First-principles data

Fm-3m BaTe (100) covered by I41/a ZrGeO4 (001) by r²SCAN+rVV10 -> interfacial work of separation 0.779 J/m², shortest interatomic distance across the interface 2.80 angstrom, interface dipole potential 0.831 eV
Im-3m W (111)/P-3m1 CaMg2Sb2 (0001) Schottky contact by r²SCAN+rVV10 with HSE06 band edges (remark: this method failed a lab check: a barrier's change between two metals on one substrate) -> n-type barrier height 0.232 eV, p-type barrier height 0.942 eV
F-43m AlAs (111)A covered by Pm-3m CoGa (111), lattice match 2 by r²SCAN+rVV10 (remark: this method failed a lab check: work of separation) -> interfacial work of separation 2.94 J/m²
Fm-3m Be2C (111) covered by P63/mmc Zr2N2S (0001) by r²SCAN+rVV10 -> interfacial work of separation 0.682 J/m², shortest interatomic distance across the interface 1.86 angstrom, interface dipole potential 0.756 eV
C2/c ZnSiO3 (100) covered by Fm-3m Ag (111) by r²SCAN+rVV10 -> shortest interatomic distance across the interface 2.47 angstrom, interface dipole potential -0.118 eV
Imm2 SrSi6N8 (110) covered by C2/c Lu2SiO5 (20-1), lattice match 2 by r²SCAN+rVV10 -> shortest interatomic distance across the interface 1.68 angstrom
Fm-3m ZrN (100) covered by Imm2 Cu2SnTe3 (010) by r²SCAN+rVV10 -> interfacial work of separation 1.03 J/m², shortest interatomic distance across the interface 2.91 angstrom, work function difference (Cu2SnTe3 minus ZrN) 2.36 eV
P63/mmc La (0001)/P63/mmc BN (0001) Schottky contact by r²SCAN+rVV10 with HSE06 band edges (remark: this method failed a lab check: a barrier's change between two metals on one substrate) -> n-type barrier height 1.34 eV, p-type barrier height 4.18 eV
P4/mcc TaTe4(100) on I-4 BAsO4(100) by r²SCAN+rVV10 -> shortest interatomic distance across the interface 2.89 angstrom, interface dipole potential -0.0508 eV
P41212 Ti5Si4 (001)/I4/mmm Ba2ZrO4 (001) Schottky contact by r²SCAN+rVV10 with HSE06 band edges (remark: this method failed a lab check: a barrier's change between two metals on one substrate) -> n-type barrier height 0.274 eV, p-type barrier height 4.34 eV
R-3m CuCrO2 (01-12) covered by Fm-3m Co2MnGe (110) by r²SCAN+rVV10 (remark: this method failed a lab check: work of separation) -> interfacial work of separation 1.53 J/m²
Pnma SrH2 (100) covered by I4/mcm Mo5Ge3 (110) by r²SCAN+rVV10 (remark: this method failed a lab check: work of separation) -> interfacial work of separation 1.85 J/m²
Au (111) coating on fluorite-structured CdF2 (111) by r²SCAN+rVV10 -> interfacial distance 2.44 angstrom
Nb3Te4 (niobium telluride) [P63/m, No. 176] by r²SCAN+rVV10 -> mean atomic volume 26.0 Å³ per atom [measured: volume 25.69 Å³/atom (diffraction)]
P42/nmc HgI2 (001) on top of P42/mnm SnO2 (100) by r²SCAN+rVV10 with HSE06 band edges -> Ev(HgI2) - Ev(SnO2) 2.55 eV, Ec(HgI2) - Ec(SnO2) 1.47 eV
Cu (111)/ML arsenene contact by r²SCAN+rVV10 with HSE06 band edges (remark: this method failed a lab check: a barrier's change between two contacts, against spectra) -> n-type barrier height 0.694 eV, p-type barrier height 1.41 eV
Pm-3m LaPd3(111) on Im-3m Na(111) by r²SCAN+rVV10 -> interfacial work of separation 1.42 J/m², shortest interatomic distance across the interface 2.89 angstrom, work function difference (LaPd3 minus Na) 0.986 eV
P63/mmc Cr2AlC(0001) on Pnma Sr2Si(001) by r²SCAN+rVV10 (remark: this method failed a lab check: work of separation) -> interfacial work of separation 2.16 J/m²
P2/c InNbO4 (010) covered by Fm-3m LiCl (100) by r²SCAN+rVV10 -> interfacial work of separation 0.945 J/m², shortest interatomic distance across the interface 1.95 angstrom, interface dipole potential -0.0885 eV
Fm-3m CaF2 (111) on top of F-43m GaP (111)B, lattice match 2 by r²SCAN+rVV10 with HSE06 band edges -> Ev(CaF2) - Ev(GaP) -5.14 eV, Ec(CaF2) - Ec(GaP) 2.14 eV
P-4m2 Si3Ge(112) [diamond structure (110)] on Cmcm Sr2Ta2O7(010) by r²SCAN+rVV10 -> interfacial work of separation 1.03 J/m², shortest interatomic distance across the interface 1.76 angstrom, interface dipole potential 1.67 eV
ZrSi on AlP (110) by DFT-r2SCAN -> interfacial energy σ -0.00177 J/m²
W (110)/ML ZrS3 contact by r²SCAN+rVV10 with HSE06 band edges (remark: the sheet didn't stay whole; this method failed a lab check: a barrier's change between two contacts, against spectra) -> n-type barrier height 0.0396 eV, p-type barrier height 1.98 eV
Pbcn W2C(010) on I-42d CuInSe2(101) by r²SCAN+rVV10 -> shortest interatomic distance across the interface 1.96 angstrom, interface dipole potential -0.110 eV
Fm-3m Pb (111)/R-3m KNdTe2 (0001) Schottky contact by r²SCAN+rVV10 with HSE06 band edges (remark: this method failed a lab check: a barrier's change between two metals on one substrate; 4f levels left out) -> n-type barrier height 1.70 eV, p-type barrier height -0.112 eV
R-3 MgTiO3 (0001) on top of R-3m La2GeI2 (0001) by r²SCAN+rVV10 with HSE06 band edges -> Ev(MgTiO3) - Ev(La2GeI2) -1.92 eV, Ec(MgTiO3) - Ec(La2GeI2) 2.71 eV
La(111) on Sr-ended SrHfO3(010) (orthorhombic perovskite structure) by r²SCAN+rVV10 (remark: this method failed a lab check: a work of adhesion's change between two substrates) -> interfacial work of separation 1.35 J/m², work of adhesion (limited to the metal's work of cohesion) 1.35 J/m²
F-43m InAs (110) on top of R-3c LaAlO3 (11-20) by r²SCAN+rVV10 with HSE06 band edges -> Ev(InAs) - Ev(LaAlO3) 2.92 eV, Ec(InAs) - Ec(LaAlO3) -2.03 eV
P6222 NbSi2 (0001) covered by Fddd TiSi2 (010), lattice match 2 by r²SCAN+rVV10 -> interfacial work of separation 4.31 J/m², shortest interatomic distance across the interface 2.35 angstrom, work function difference (TiSi2 minus NbSi2) 0.282 eV
Imma SiB3 (100) covered by Fm-3m Pt (100) by r²SCAN+rVV10 (remark: this method failed a lab check: work of separation) -> interfacial work of separation 4.82 J/m²
F-43m InAs (110) covered by Fd-3m LuRh2 (110) by r²SCAN+rVV10 (remark: this method failed a lab check: work of separation) -> interfacial work of separation 2.55 J/m²
F-43m GaP (110) covered by Fm-3m TiN (100) by r²SCAN+rVV10 (remark: this method failed a lab check: work of separation) -> interfacial work of separation 0.897 J/m²